1. Sc₄PdPt₂ (I4/mmm, tetragonal): GGA-PBEsol bulk elastic modulus 111 GPa
2. Sc₂WO₆ (P321, trigonal): r2SCAN meta-GGA bulk elastic modulus 172 GPa
3. ordered ZnSe₀.₇₅S₀.₂₅ (R3m, rhombohedral): r2SCAN meta-GGA bulk elastic modulus 68 GPa
4. Y₄HfN₅ (C2/m, monoclinic): r2SCAN meta-GGA bulk elastic modulus 187 GPa
5. Li₂Sr₂Sn₃ (Cmcm, orthorhombic): r2SCAN meta-GGA bulk elastic modulus 33 GPa
6. Rh2HfSi (Cmcm): r2SCAN meta-GGA bulk elastic modulus 218 GPa
7. rock-salt CaO (Fm-3m): r2SCAN meta-GGA bulk elastic modulus 117 GPa; vs measured: bulk modulus = 105.9 GPa (polycrystal, 298 K, adiabatic)
8. disodium selenite (P2₁/c, monoclinic): r2SCAN+rVV10 bulk elastic modulus 41 GPa
9. Hf4C3N (R-3m): r2SCAN meta-GGA bulk elastic modulus 252 GPa
10. Nb₅Te₄ (I4/m, tetragonal): r2SCAN meta-GGA bulk elastic modulus 81 GPa
11. SrGa₂Si₂O₈ (Pnma, orthorhombic): r2SCAN meta-GGA bulk elastic modulus 73 GPa
12. MnCoGa (P-3m1, trigonal): r2SCAN meta-GGA bulk elastic modulus 129 GPa
13. BeCdSn2P4 (I-4): r2SCAN meta-GGA bulk elastic modulus 72 GPa
14. Ti₂CuGa (Fm-3m, cubic): r2SCAN meta-GGA bulk elastic modulus 139 GPa
15. YIn(BO₃)₂ (R-3, rhombohedral): r2SCAN meta-GGA bulk elastic modulus 160 GPa
16. In2GeSe (I-42d): r2SCAN+rVV10 bulk elastic modulus 51 GPa
17. Ta₃In (P4/mmm, tetragonal): r2SCAN+rVV10 bulk elastic modulus 176 GPa
18. LiSnSe₂ (P-1, triclinic): r2SCAN meta-GGA bulk elastic modulus 17 GPa
19. Sr5Ga6O14 (P21/c): r2SCAN meta-GGA bulk elastic modulus 97 GPa
20. Ga₂GeSe (I-42d, tetragonal): r2SCAN+rVV10 bulk elastic modulus 62 GPa
21. Rh2ZnSi (Fm-3m): r2SCAN meta-GGA bulk elastic modulus 234 GPa
22. Zr₄MnCu (P4/mcc, tetragonal): r2SCAN meta-GGA bulk elastic modulus 99 GPa
23. rock-salt ZnO (Fm-3m): r2SCAN+rVV10 bulk elastic modulus 199 GPa; vs measured: bulk modulus = 194 GPa (powder, 300 K, high-pressure X-ray diffraction)
24. LiCu₂Sn (P6₃/mmc, hexagonal): r2SCAN meta-GGA bulk elastic modulus 86 GPa
25. δ-lanthanum metaborate: r2SCAN meta-GGA bulk elastic modulus 183 GPa
26. TiGe (Pnma, orthorhombic): r2SCAN meta-GGA bulk elastic modulus 136 GPa
27. monazite-type anhydrous calcium sulfate: r2SCAN+rVV10 bulk elastic modulus 82 GPa; vs measured: CaSO4 (anhydrite, Cmcm): bulk modulus = 54 GPa
28. TaNbC2 (R-3m): r2SCAN meta-GGA bulk elastic modulus 325 GPa
29. Ta2Te3 (C2/m): r2SCAN+rVV10 bulk elastic modulus 43 GPa
30. Ta₄Mo₃Fe (Pmmm, orthorhombic): r2SCAN meta-GGA bulk elastic modulus 227 GPa
31. FeCo₂Ge₃ (Cmmm, orthorhombic): r2SCAN meta-GGA bulk elastic modulus 141 GPa
32. titanium(II) telluride (P6₃/mmc, hexagonal): r2SCAN meta-GGA bulk elastic modulus 59 GPa